C6H14N8O10S (C2/c): theory against experiment

### Volume
| source | value | notes |
|---|---|---|
| r2SCAN+rVV10 | 8.68 Å³/atom | calculated |
| expt. | 9.13 Å³/atom | 150 K, diffraction |